First-principles data

With r²SCAN+rVV10, we obtain for GdBi2O4(IO3) in #8 a maximum on-site magnetic moment of 6.88 Bohr magnetons, a spontaneous magnetization of 0.00 T and an energy of the lowest non-ferromagnetic order relative to the ferromagnetic state of -1 meV per magnetic atom.
With HSE06+D3, we obtain for Cu7Al7Cr6Se20 in C2 a maximum on-site magnetic moment of 3.50 Bohr magnetons and a spontaneous magnetization of 0.32 T.
With DFT-r2SCAN, we obtain for Li3Mn4O7 in #146 a maximum on-site magnetic moment of 4.08 Bohr magnetons, a spontaneous magnetization of 0.64 T and an energy of the lowest non-ferromagnetic order relative to the ferromagnetic state of -7 meV per magnetic atom.
Calculations on VMoCo2 in #225 with DFT-r2SCAN yield a maximum on-site magnetic moment of 1.67 Bohr magnetons, a spontaneous magnetization of 1.07 T, a Fermi-level spin polarization magnitude of 69 % and an energy of the lowest non-ferromagnetic order relative to the ferromagnetic state of 38.3 meV per magnetic atom.
Calculations on Li2DyVO4 in #65 with DFT-r2SCAN (remark: 4f moments left out) yield a maximum on-site magnetic moment of 1.40 Bohr magnetons, a spontaneous magnetization of 0.00 T and an energy of the lowest non-ferromagnetic order relative to the ferromagnetic state of -79 meV per magnetic atom.
With r²SCAN+rVV10, we obtain for Cs2LiVI6 in #164 (remark: the magnetic order is undecided) a maximum on-site magnetic moment of 1.95 Bohr magnetons and a spontaneous magnetization of 0.00 T.
Calculations on BiU2N2 in I4/mmm with r²SCAN+rVV10 yield a maximum on-site magnetic moment of 1.38 Bohr magnetons, a spontaneous magnetization of 0.37 T, a Fermi-level spin polarization magnitude of 80 % and an energy of the lowest non-ferromagnetic order relative to the ferromagnetic state of 16 meV per magnetic atom.
Calculations on FeS2O6F2 in P1 with r²SCAN+U yield a maximum on-site magnetic moment of 3.50 Bohr magnetons, a spontaneous magnetization of 0.00 T and an energy of the lowest non-ferromagnetic order relative to the ferromagnetic state of -2 meV per magnetic atom.
Calculations on MnReO4 in P-1 with DFT-r2SCAN yield a maximum on-site magnetic moment of 3.90 Bohr magnetons, a spontaneous magnetization of 0.00 T and an energy of the lowest non-ferromagnetic order relative to the ferromagnetic state of -60 meV per magnetic atom.
With DFT-PBE, we obtain for Heusler Co2MnSn a maximum on-site magnetic moment of 3.15 Bohr magnetons, a spontaneous magnetization of 1.09 T, a Fermi-level spin polarization magnitude of 76 % and an energy of the lowest non-ferromagnetic order relative to the ferromagnetic state of 126 meV per magnetic atom. Experimentally, Co2MnSn (Fm-3m) has an ordered moment of 3.6 μB (L2_1, for Mn). Experimentally, Co2MnSn (Fm-3m) has a saturation magnetisation of 0.993 T (298 K, effective magnetisation, includes small anisotropy contribution; 100 nm film, ferromagnetic resonance).
With r²SCAN+U, we obtain for LiNbVF6 in P42nm a maximum on-site magnetic moment of 2.24 Bohr magnetons, a spontaneous magnetization of 0.00 T and an energy of the lowest non-ferromagnetic order relative to the ferromagnetic state of -14 meV per magnetic atom.
Calculations on Mn2Ni2Ga in #166 with DFT-r2SCAN yield a maximum on-site magnetic moment of 3.60 Bohr magnetons, a spontaneous magnetization of 0.00 T, a Fermi-level spin polarization magnitude of 0.0 % and an energy of the lowest non-ferromagnetic order relative to the ferromagnetic state of -51 meV per magnetic atom.
With r²SCAN+U+rVV10, we obtain for RbVCl3 in P63/mmc a maximum on-site magnetic moment of 2.43 Bohr magnetons, a spontaneous magnetization of 0.00 T and an energy of the lowest non-ferromagnetic order relative to the ferromagnetic state of -127 meV per magnetic atom. Experiment gives it an ordered moment of 2.31 μB (for V, extrapolated to 0 K, by neutron scattering).
Calculations on PaNiGe in #216 with DFT-r2SCAN yield a maximum on-site magnetic moment of 0.44 Bohr magnetons, a spontaneous magnetization of 0.14 T, a Fermi-level spin polarization magnitude of 5 % and an energy of the lowest non-ferromagnetic order relative to the ferromagnetic state of 9.5 meV per magnetic atom.
With r²SCAN+U, we obtain for FeOsF6 in #2 a maximum on-site magnetic moment of 3.48 Bohr magnetons, a spontaneous magnetization of 0.00 T and an energy of the lowest non-ferromagnetic order relative to the ferromagnetic state of -14 meV per magnetic atom.
Calculations on K2BaVAs2 in #12 with DFT-r2SCAN yield a maximum on-site magnetic moment of 2.30 Bohr magnetons, a spontaneous magnetization of 0.18 T, a Fermi-level spin polarization magnitude of 98 % and an energy of the lowest non-ferromagnetic order relative to the ferromagnetic state of 11 meV per magnetic atom.
With r²SCAN+U, we obtain for Hg7Mn3F20 in #166 a maximum on-site magnetic moment of 4.30 Bohr magnetons, a spontaneous magnetization of 0.00 T, a Fermi-level spin polarization magnitude of 0.0 % and an energy of the lowest non-ferromagnetic order relative to the ferromagnetic state of -4 meV per magnetic atom.
Calculations on SrCuCoF7 in #15 with DFT-r2SCAN yield a maximum on-site magnetic moment of 2.99 Bohr magnetons, a spontaneous magnetization of 0.00 T and an energy of the lowest non-ferromagnetic order relative to the ferromagnetic state of -45 meV per magnetic atom.
Calculations on VMnB4 in #183 with DFT-r2SCAN (remark: the magnetic order is undecided) yield a maximum on-site magnetic moment of 3.09 Bohr magnetons, a spontaneous magnetization of 0.19 T, a Fermi-level spin polarization magnitude of 14 % and an energy of the lowest non-ferromagnetic order relative to the ferromagnetic state of -99 meV per magnetic atom.
Calculations on Li2CoMn3O8 in #160 with DFT-r2SCAN yield a maximum on-site magnetic moment of 2.49 Bohr magnetons, a spontaneous magnetization of 0.52 T and an energy of the lowest non-ferromagnetic order relative to the ferromagnetic state of -57 meV per magnetic atom.
Calculations on Na2MnH2O in #36 with DFT-r2SCAN yield a maximum on-site magnetic moment of 3.52 Bohr magnetons, a spontaneous magnetization of 0.00 T and an energy of the lowest non-ferromagnetic order relative to the ferromagnetic state of -121 meV per magnetic atom.
Calculations on EuCo2Al9 in P6/mmm with DFT-r2SCAN yield a maximum on-site magnetic moment of 6.92 Bohr magnetons, a spontaneous magnetization of 0.40 T, a Fermi-level spin polarization magnitude of 23 % and an energy of the lowest non-ferromagnetic order relative to the ferromagnetic state of 0.0 meV per magnetic atom.
With DFT-PBE, we obtain for FeGa2 in #70 a maximum on-site magnetic moment of 1.31 Bohr magnetons, a spontaneous magnetization of 0.00 T and an energy of the lowest non-ferromagnetic order relative to the ferromagnetic state of -37 meV per magnetic atom.
Calculations on Ag3F8 in #64 with DFT-r2SCAN (remark: the magnetic order is undecided) yield a maximum on-site magnetic moment of 0.57 Bohr magnetons and a Fermi-level spin polarization magnitude of 100 %.
With DFT-r2SCAN, we obtain for CePt5P in #123 a maximum on-site magnetic moment of 0.30 Bohr magnetons, a spontaneous magnetization of 0.03 T, a Fermi-level spin polarization magnitude of 40 % and an energy of the lowest non-ferromagnetic order relative to the ferromagnetic state of 0.4 meV per magnetic atom.
Calculations on Lu2NiMnO6 in R3 with r²SCAN+U yield a maximum on-site magnetic moment of 2.73 Bohr magnetons, a spontaneous magnetization of 0.53 T and an energy of the lowest non-ferromagnetic order relative to the ferromagnetic state of 10 meV per magnetic atom. In experiments on Lu2NiMnO6 (P21/c), the saturation moment per atom is 0.52 μB (2.5 K, magnetometry).
With r²SCAN+U, we obtain for ordered Cs0.5Rb0.5FeO2 in #4 a maximum on-site magnetic moment of 3.67 Bohr magnetons, a spontaneous magnetization of 0.00 T and an energy of the lowest non-ferromagnetic order relative to the ferromagnetic state of -339 meV per magnetic atom.
Calculations on CuCr2O4(SO4)2 in #14 with DFT-r2SCAN (remark: the magnetic order is undecided) yield a maximum on-site magnetic moment of 1.73 Bohr magnetons, a spontaneous magnetization of 0.00 T and an energy of the lowest non-ferromagnetic order relative to the ferromagnetic state of -16 meV per magnetic atom.
Calculations on Fe3O5 in Cmcm with r²SCAN+U yield a maximum on-site magnetic moment of 3.87 Bohr magnetons, a spontaneous magnetization of 0.00 T, a Fermi-level spin polarization magnitude of 0.0 % and an energy of the lowest non-ferromagnetic order relative to the ferromagnetic state of -131.9 meV per magnetic atom.
With r²SCAN+rVV10, we obtain for ZrZn in #166 a maximum on-site magnetic moment of 0.67 Bohr magnetons, a spontaneous magnetization of 0.06 T, a Fermi-level spin polarization magnitude of 3 % and an energy of the lowest non-ferromagnetic order relative to the ferromagnetic state of 50 meV per magnetic atom.
With DFT-r2SCAN, we obtain for Na2Ni2SnO6 in #5 a maximum on-site magnetic moment of 1.61 Bohr magnetons, a spontaneous magnetization of 0.00 T and an energy of the lowest non-ferromagnetic order relative to the ferromagnetic state of -2 meV per magnetic atom.
Calculations on VF3 (vanadium(III) fluoride) in #167 with r²SCAN+rVV10 yield a maximum on-site magnetic moment of 1.53 Bohr magnetons, a spontaneous magnetization of 0.49 T and an energy of the lowest non-ferromagnetic order relative to the ferromagnetic state of 5 meV per magnetic atom.